Calculated properties

Compound, Symmetry, Functional, Remark, Formation energy [eV/atom], experimental value
Li4TaCo3O8, R-3m, DFT-PBEsol, -, -1.78, -
Al2NiAg, R3m, MACE-MPA-0 (machine-learned potential), -, -0.08, -
B3BiAsSb, P3m1, PET-OMat-S (machine-learned potential), -, 0.49, -
YCuSe2, P2_1/c, BLYP, doubtful: it includes the strain energy of another functional's geometry, -1.18, -
SnPbZr2O6, P4/mmm, DFT-PBEsol, doubtful: it includes the strain energy of another functional's geometry, -2.42, -
Cu4AuAgSn4, Pm, SevenNet-l3i5 (machine-learned potential), -, 0.01, -
cadmium aluminum selenide, Fd-3m, MACE-MPA-0 (machine-learned potential), -, -0.78, -
Ti3Ge2Si, P6_3/mmc, DFT-PBEsol, -, -0.48, -
niobium monoarsenide, I4_1md, PET-MAD-S 1.6 (machine-learned potential), -, -0.79, -
B11 ZrAg, P4/nmm, DFT (LDA), -, -0.17, -
Zn2SeTe, P3m1, DFT-PBE, -, -0.55, -
Ag2AuIn, Fm-3m, PET-OMat-S (machine-learned potential), -, -0.06, -
Li2CdMn3O8, R-3m, DFT-PBE, -, -1.74, -
IrCoGe2, P21, DFT-PBE, -, -0.16, -
NbMoSSe3, P3m1, DFT-PBEsol, doubtful: it includes the strain energy of another functional's geometry, -0.83, -
full-Heusler Co2FeSi, -, DFT-PBE, -, -0.35, "formation enthalpy -154 kJ/mol (powder, 298 K, high-temperature direct synthesis calorimetry)"